Computed values

When Cd3PCl3 in Pm is calculated with r2SCAN, the formation energy is -0.91 eV per atom. When the (213) surface of Ag2CuAsS4 in I-4 is calculated with r2SCAN+rVV10 (remark: may be polar), the surface energy is 0.51 J/m². We ran r2SCAN on LiY2Ti2O5S2 in Immm and found that its volume is 14.0 Å³ per atom. Experimentally, LiY2Ti2O5S2 (Immm) has a volume of 13.95 Å³/atom (diffraction). We ran HSE06 on BaGe2O5 in Cmce and found that its magnetic moment is 0.00 μB per atom. We ran r2SCAN on Sc3MgAu4 in R-3m and found that its density is 10.36 g/cm³, its energy above competing phases is -5 meV/atom and its states at Fermi level is 0.47 per eV per atom. We ran Boltzmann equation in r2SCAN on La2HfO5 in Pnma and found that its share of the lattice thermal conductivity that is tunnelling between modes at 300 K by the Boltzmann equation in r2SCAN is 7.83 %, its ratio of the best direction's lattice thermal conductivity to the worst's at 300 K by the Boltzmann equation in r2SCAN is 2.32, its lattice thermal conductivity in its worst direction at 300 K by the Boltzmann equation in r2SCAN is 3.74 W/(m K), its mean width of the phonons, as a share of their frequency, at 300 K by the Boltzmann equation in r2SCAN is 2.36 % and its mean lattice thermal conductivity in r2SCAN at 300 K is 5.4 W/(m K). When WMn2Ni9 (001) in P4/mmm is calculated with r2SCAN, the surface energy is 2.35 J/m². We ran r2SCAN on CaGa4O7 in C2/c and found that its density is 4.41 g/cm³, its energy above competing phases is -2 meV/atom and its cohesive energy is 5.08 eV/atom. When ordered Cd0.5Zn0.5Te0.5Se0.5 in R3m is calculated with r2SCAN+rVV10, the lattice thermal conductivity in its best direction at 300 K by the Boltzmann equation in r2SCAN is 6.97 W/(m K). When ZnGaSnSb3 in I-42d is calculated with HSE06 with spin-orbit coupling, the excess of the least direct gap over the band gap by HSE06 with spin-orbit coupling is 0.00 eV and the narrowing of HSE06's band gap by spin-orbit coupling is 0.25 eV. We ran r2SCAN+rVV10 on Y5CuTe4 in C2/m and found that its shear modulus is 35 GPa and its Young's modulus is 89 GPa. When MnPtZn2 in Pmmn is calculated with r2SCAN+DMFT at 600 K with a fixed double counting, the resistivity's change with a tenth of the assumed scattering rate is 3 %, the paramagnet's power factor at 600 K by DMFT is 1.1 μW/(cm K²) and the paramagnet's electronic thermal conductivity at 600 K by DMFT is 9.8 W/(m K). We ran r2SCAN on Sc5AsTe5 in C2/m and found that its phonon-limited resistivity at 300 K along the best direction in r2SCAN is 35.72 μΩ cm. When Sc2SeS2 in P-3m1 is calculated with HSE06+D3, the formation energy is -1.99 eV per atom. When Na2Ti3Cl8 in R-3m is calculated with r2SCAN+U (remark: the magnetic order is undecided), the largest atomic moment is 1.57 μB, the magnetisation is 0.07 T and the lead of parallel spins over the best other order is -17 meV per magnetic atom. When TaMo7 in Immm is calculated with Ziman's formula (on r2SCAN's electron-phonon coupling, with PBEsol's spin-orbit correction), the rise of the phonon-limited resistivity with temperature at 300 K in r2SCAN, with any correction for spin-orbit coupling is 0.381 % per K.